Calculated properties

When CuNbO<sub>3</sub> [No. 12] is calculated with Boltzmann equation in the hybrid HSE06, the proportion of lattice thermal conductivity due to interband phonon tunnelling at 300 K (Boltzmann transport, HSE06) is 17.84 %, the κ<sub>ph</sub> anisotropy ratio (max/min, 300 K, HSE06-BTE) is 2.53, the lowest directional lattice thermal conductivity at 300 K from the Boltzmann transport equation with HSE06 is 1.68 W m-1 K-1, the average phonon linewidth as a percentage of frequency at 300 K from a BTE calculation at the HSE06 level is 4.02 % and the Tr(κ<sub>ph</sub>)/3 at 300 K at the HSE06 level is 2.66 W m-1 K-1.
When BaMg3GeN4 [Cm] is calculated with Boltzmann equation in the hybrid HSE06, the proportion of lattice thermal conductivity due to interband phonon tunnelling at 300 K (Boltzmann transport, HSE06) is 3.07 %, the κ<sub>ph</sub> anisotropy ratio (max/min, 300 K, HSE06-BTE) is 2.15, the lowest directional lattice thermal conductivity at 300 K from the Boltzmann transport equation with HSE06 is 4.79 W m-1 K-1, the average phonon linewidth as a percentage of frequency at 300 K from a BTE calculation at the HSE06 level is 1.35 % and the Tr(κ<sub>ph</sub>)/3 at 300 K at the HSE06 level is 7 W m-1 K-1.
We ran Boltzmann equation in the hybrid HSE06 on orthorhombic Ca2Si [Pnma] and found that its proportion of lattice thermal conductivity due to interband phonon tunnelling at 300 K (Boltzmann transport, HSE06) is 11.89 %, its κ<sub>ph</sub> anisotropy ratio (max/min, 300 K, HSE06-BTE) is 1.11, its lowest directional lattice thermal conductivity at 300 K from the Boltzmann transport equation with HSE06 is 2.26 W m-1 K-1, its mean relative phonon linewidth at 300 K (HSE06) is 2.1 % and its HSE06-BTE ⟨κ<sub>l</sub>⟩ at 300 K is 2.42 W m-1 K-1.
We ran Boltzmann equation in the hybrid HSE06 on orthorhombic magnesium germanium nitride [No. 33] and found that its proportion of lattice thermal conductivity due to interband phonon tunnelling at 300 K (Boltzmann transport, HSE06) is 0.43 %, its κ<sub>ph</sub> anisotropy ratio (max/min, 300 K, HSE06-BTE) is 1.08, its HSE06 lattice thermal conductivity along the least conductive direction at 300 K is 64.09 W m-1 K-1, its average phonon linewidth as a percentage of frequency at 300 K from a BTE calculation at the HSE06 level is 0.41 % and its HSE06-BTE ⟨κ<sub>l</sub>⟩ at 300 K is 66.93 W m-1 K-1.
We ran Boltzmann equation in the hybrid HSE06 on Sr2CuF6 [Cmce] and found that its proportion of lattice thermal conductivity due to interband phonon tunnelling at 300 K (Boltzmann transport, HSE06) is 16.42 % and its mean relative phonon linewidth at 300 K (HSE06) is 4.7 %.
We ran Boltzmann equation in the hybrid HSE06 on CuGa2AsTe2 [I-4m2] and found that its proportion of lattice thermal conductivity due to interband phonon tunnelling at 300 K (Boltzmann transport, HSE06) is 0.54 %, its κ<sub>ph</sub> anisotropy ratio (max/min, 300 K, HSE06-BTE) is 1.83, its HSE06 lattice thermal conductivity along the least conductive direction at 300 K is 7.55 W m-1 K-1, its average phonon linewidth as a percentage of frequency at 300 K from a BTE calculation at the HSE06 level is 0.76 % and its HSE06-BTE ⟨κ<sub>l</sub>⟩ at 300 K is 11.70 W m-1 K-1.
We ran Boltzmann equation in the hybrid HSE06 on Mn<sub>2</sub>GeO<sub>6</sub> [No. 162] and found that its proportion of lattice thermal conductivity due to interband phonon tunnelling at 300 K (Boltzmann transport, HSE06) is 1.00 % and its mean relative phonon linewidth at 300 K (HSE06) is 0.8 %.
We ran Boltzmann equation in the hybrid HSE06 on wurtz-stannite Cu<sub>2</sub>CdSiS<sub>4</sub> and found that its proportion of lattice thermal conductivity due to interband phonon tunnelling at 300 K (Boltzmann transport, HSE06) is 3.30 %, its κ<sub>ph</sub> anisotropy ratio (max/min, 300 K, HSE06-BTE) is 1.33, its HSE06 lattice thermal conductivity along the least conductive direction at 300 K is 3.38 W m-1 K-1, its average phonon linewidth as a percentage of frequency at 300 K from a BTE calculation at the HSE06 level is 3.37 % and its HSE06-BTE ⟨κ<sub>l</sub>⟩ at 300 K is 4.04 W m-1 K-1.
When Ba2Sn3O8 [P63mc] is calculated with Boltzmann equation in the hybrid HSE06, the proportion of lattice thermal conductivity due to interband phonon tunnelling at 300 K (Boltzmann transport, HSE06) is 8.88 %, the κ<sub>lat</sub> anisotropy (most conductive over least conductive direction) at T = 300 K in HSE06 is 1.35, the HSE06 lattice thermal conductivity along the least conductive direction at 300 K is 2.93 W m-1 K-1, the mean relative phonon linewidth at 300 K (HSE06) is 1.8 % and the HSE06-BTE ⟨κ<sub>l</sub>⟩ at 300 K is 3.62 W m-1 K-1.
We ran Boltzmann equation in the hybrid HSE06 on germanium dioxide (GeO<sub>2</sub>) [No. 122] and found that its proportion of lattice thermal conductivity due to interband phonon tunnelling at 300 K (Boltzmann transport, HSE06) is 2.01 %, its κ<sub>ph</sub> anisotropy ratio (max/min, 300 K, HSE06-BTE) is 1.39, its lowest directional lattice thermal conductivity at 300 K from the Boltzmann transport equation with HSE06 is 8.05 W m-1 K-1, its average phonon linewidth as a percentage of frequency at 300 K from a BTE calculation at the HSE06 level is 1.82 % and its Tr(κ<sub>ph</sub>)/3 at 300 K at the HSE06 level is 10.1 W m-1 K-1. When GeO2 (P42/mnm) is measured, the thermal conductivity is 52.9 W/(m K) (film, 1100 nm, along c, 300 K, time-domain thermoreflectance).
When MgHfN2 [I41/amd] is calculated with Boltzmann equation in the hybrid HSE06, the proportion of lattice thermal conductivity due to interband phonon tunnelling at 300 K (Boltzmann transport, HSE06) is 1.94 %, the κ<sub>ph</sub> anisotropy ratio (max/min, 300 K, HSE06-BTE) is 1.15, the lowest directional lattice thermal conductivity at 300 K from the Boltzmann transport equation with HSE06 is 14.01 W m-1 K-1, the average phonon linewidth as a percentage of frequency at 300 K from a BTE calculation at the HSE06 level is 1.58 % and the Tr(κ<sub>ph</sub>)/3 at 300 K at the HSE06 level is 15.4 W m-1 K-1.
We ran Boltzmann equation in the hybrid HSE06 on Ca<sub>4</sub>SiN<sub>4</sub> [No. 14] and found that its proportion of lattice thermal conductivity due to interband phonon tunnelling at 300 K (Boltzmann transport, HSE06) is 17.11 %, its κ<sub>ph</sub> anisotropy ratio (max/min, 300 K, HSE06-BTE) is 1.49, its lowest directional lattice thermal conductivity at 300 K from the Boltzmann transport equation with HSE06 is 2.83 W m-1 K-1, its average phonon linewidth as a percentage of frequency at 300 K from a BTE calculation at the HSE06 level is 1.88 % and its Tr(κ<sub>ph</sub>)/3 at 300 K at the HSE06 level is 3.36 W m-1 K-1.